Computed values

According to HSEsol, ordered Cd0.25Zn0.75Se in P-43m has a calculated smallest direct gap of 2.04 eV, a bandgap calculated with spin–orbit coupling (SOC) of 1.90 eV, a mass per unit volume of 5.48 g/cm^3 and an energy relative to the most stable decomposition products of 12 meV/atom. In experiments on Cd0.25Zn0.75Se (alloy, F-43m), the band gap is 2.46 eV (film, 15 K, photoluminescence). According to r2SCAN, Sr2Cu3O5 in Cmmm has a calculated smallest direct gap of 0.99 eV. At the HSE06 level, double perovskite Sr2ErNbO6 (remark: 4f levels left out) shows a calculated smallest direct gap of 4.93 eV. At the HSE06 level, SrTi(BO3)2 in R-3 shows a calculated smallest direct gap of 4.98 eV and a bandgap calculated with spin–orbit coupling (SOC) of 4.86 eV. According to r2SCANh, CdIn2SnAs4 in I-42m has a calculated smallest direct gap of 0.44 eV, a mass per unit volume of 5.60 g/cm^3 and an energy relative to the most stable decomposition products of 1 meV/atom. According to HSE06, corundum-type Ga2O3 has a calculated smallest direct gap of 4.87 eV. Experimentally, Ga2O3 (R-3c) has a smallest direct gap of 5.3 eV (α (corundum)). At the r2SCAN level, NiCr2S4 in C2/m shows a calculated smallest direct gap of 0.74 eV. At the r2SCANh level, BeHgSi2P4 in I-4 shows a calculated smallest direct gap of 2.22 eV, a bandgap calculated with spin–orbit coupling (SOC) of 1.90 eV, a mass per unit volume of 4.31 g/cm^3 and an energy relative to the most stable decomposition products of 36 meV/atom. At the HSE06 level, LiBa3Zr5Ta3O21 in Cmc21 shows a calculated smallest direct gap of 4.72 eV. According to HSE06, SrBiSe2F in P21/m has a calculated smallest direct gap of 0.98 eV. At the HSE06 level, Sr4Bi2O in I4mm shows a calculated smallest direct gap of 1.60 eV. At the HSE06 level, Li2HgGeO4 in I-42m shows a calculated smallest direct gap of 3.12 eV, a bandgap calculated with spin–orbit coupling (SOC) of 2.58 eV, a mass per unit volume of 6.15 g/cm^3 and an energy relative to the most stable decomposition products of 16 meV/atom. At the HSE06 level, InSb2Se3 in C2/m shows a calculated smallest direct gap of 0.61 eV, a bandgap calculated with spin–orbit coupling (SOC) of 0.43 eV, a mass per unit volume of 5.40 g/cm^3 and an energy relative to the most stable decomposition products of 153 meV/atom. At the HSE06 level, CaIr2P2 in P3221 shows a calculated smallest direct gap of 0.72 eV. According to HSE06, Ca4Al2Si2O11 in C2 has a calculated smallest direct gap of 6.57 eV. According to HSE06, ordered Hg0.5Cd0.5S in P3m1 has a calculated smallest direct gap of 1.18 eV.